Calculated properties

With hybrid DFT (HSE06), we obtain for lithamide (LiNH2) (Fddd) a calculated band gap of 4.63 eV.

Calculations on Hg3Au2S4 (Pban) with r2SCAN+rVV10 yield a volume per atom of 25.2 Å3/atom.

With DFT (PBE), we obtain for Y4Pd3Sb8 (P-42m) a magnetic moment per atom of 0.00 μB per atom.

With DFT (r2SCAN), we obtain for KBaSb (P63/mmc) a volume per atom of 39.1 Å3/atom.

Calculations on Lu4OsAu3 (Im-3m) (no spin) with DFT (r2SCAN) yield a K_0 of 120 GPa.

Calculations on Cs4MnPF3 (P4/nmm) with DFT (r2SCAN) yield a formation enthalpy of -2.12 eV atom⁻¹.

With r2SCAN+U, we obtain for Ni7O8 (C2/m) a largest site-resolved magnetic moment of 1.68 μB, a Fermi-level spin polarization magnitude of 100 % and a min(E_non-FM) − E_FM of -34 meV per magnetic atom.

When Si (Fd-3m) is measured, the volume is 20.02 Å³/atom (diffraction). Calculations on hexagonal diamond elemental silicon with DFT (r2SCAN) yield a volume per atom of 20.2 Å3/atom.

Calculations on Fe3Se4Br (Pmn21) with r2SCAN+rVV10 yield a formation enthalpy of -0.12 eV atom⁻¹.

With DFT (r2SCAN), we obtain for TlRu2O4(AsO4) (C2) a density ρ of 6.08 g/cm³, an E_compound − E_competing phases of 78 meV per atom and an energy of cohesion of 4.44 eV atom⁻¹.

With r2SCAN+D4, we obtain for zirconium(III) iodide (ZrI3) (Pnnm) a magnetic moment per atom of 0.00 μB per atom.

With DFT (r2SCAN), we obtain for NpIr2Ge2 (P4/nmm) a DOS at the Fermi level of 0.53 per eV per atom.

Calculations on lithium manganese hydroxyphosphate (LiMn(PO4)(OH)) (P-1) with DFT (r2SCAN) yield a largest site-resolved magnetic moment of 3.33 μB, a magnetization of 0.00 T and a min(E_non-FM) − E_FM of -5 meV per magnetic atom.

Calculations on CsRbMgPb (P4/nmm) (no spin) with DFT (r2SCAN) yield a formation enthalpy of -0.18 eV atom⁻¹.

With DFT (r2SCAN), we obtain for Sc3Os2Si (Fd-3m) a volume per atom of 17.9 Å3/atom.

With DFT (r2SCAN), we obtain for Co9Ni7H4 (R3m) a volume per atom of 8.9 Å3/atom.